DFT results

| formula | space group | case | method | remark | result | experiment |
|---|---|---|---|---|---|---|
| chalcopyrite ZnGeP2 | I-42d | temperature: 300 | Boltzmann equation in r²SCAN | - | average κ_L (r2SCAN, 300 K) 41.3 W/(m·K); lowest directional κ_L at room temperature (r2SCAN, phonon BTE) 41.28 W/(m·K); κ_L anisotropy (max/min) at room temperature from the r²SCAN phonon BTE 1.00; mean ratio of phonon line width to phonon frequency at room temperature (DFT-BTE, r2SCAN) 0.72 %; relative coherence contribution to the lattice thermal conductivity at room temperature (BTE, r2SCAN) 0.50 % | thermal conductivity 0.35 W/(cm K) (chalcopyrite, single crystal) |
| Sn3P4 | P-43m, #215 | (111) slab | r2SCAN | may be polar | surface energy per unit area 0.63 J/m2 | - |
| LiScPt | Cmcm | (130) surface | r²SCAN+rVV10 | - | surface energy per unit area 1.32 J/m2 | - |
| AlSiSe | R-3m, #166 | - | r²SCAN+rVV10 | - | E_f -0.57 eV per atom | - |
| CaCdO2 | R-3m, #166 | - | r²SCAN+rVV10 | - | bulk modulus K 135 GPa | - |
| SrMoO4 | P21/c | - | r²SCAN+U | - | bulk modulus K 55 GPa | SrMoO4 (scheelite, I41/a): bulk modulus 71 GPa (powder, 300 K, high-pressure x-ray diffraction) |
| BONH2 | P1, #1 | - | r2SCAN | - | magnetic moment 0.00 μ_B/atom | - |
| SrNi2Ge | P6_3/mmc, #194 | - | r²SCAN, from the Fermi surface | - | average Drude plasma frequency 5.25 eV | - |
| SnMoO2 | C2/m, #12 | - | r2SCAN | - | density 6.99 g cm⁻³ | - |
| HfTiO4 | P21/c | - | r²SCAN, of the electrons alone, at long wavelengths | - | birefringence 0.139; index of refraction 2.285 | HfTiO4 (orthorhombic, Pbcn): refractive index 2.08 (film, at 550 nm, as deposited, XPS Hf:Ti 0.48:0.52) |
| GaSbTe | Pnma, #62 | - | rev-vdW-DF2 | - | density 5.71 g cm⁻³; energy relative to competing phases 37 meV per atom | - |
| Pd2AgCd | I4/mmm | - | r2SCAN | - | computed electronic band gap 0.00 eV | - |
| K3NaSn4O6 | R3, #146 | wavelength: 580, thickness: 600, diameter: 10, bias: 0.5, gap: HSE06, bands: semilocal | a photodiode's simulation (drift-diffusion, with HSE06's gap and AMSET on r²SCAN's bands) | - | photodiode cut-off frequency 13.49 GHz; QE (λ = 580 nm) 93 %; bandwidth-efficiency product (BEP) 12.61 GHz; saturation photocurrent density 2586.2 A/cm² | - |
| Sc2Ti5O13 | P-1, #2 | - | r²SCAN with the gap of HSE06, with independent particles | - | extinction coefficient k of the film at 365 nm 0.00; thin-film refractive index (n) at λ = 365 nm 2.57 | - |
| CaAl2C2 | P6_3/mmc, #194 | - | r2SCAN | - | density 3.02 g cm⁻³; energy relative to competing phases 29 meV per atom; atomisation energy per atom 5.23 eV per atom | - |
| Ca2Mg2(CN2)N2 | R-3m, #166 | - | HSE06 | - | electronic part of the relative permittivity (ε_el) 4.10; lowest optical phonon frequency ω_opt(Γ) 96 cm-1; ω_max(Γ) with LO–TO splitting 2285 cm-1 | - |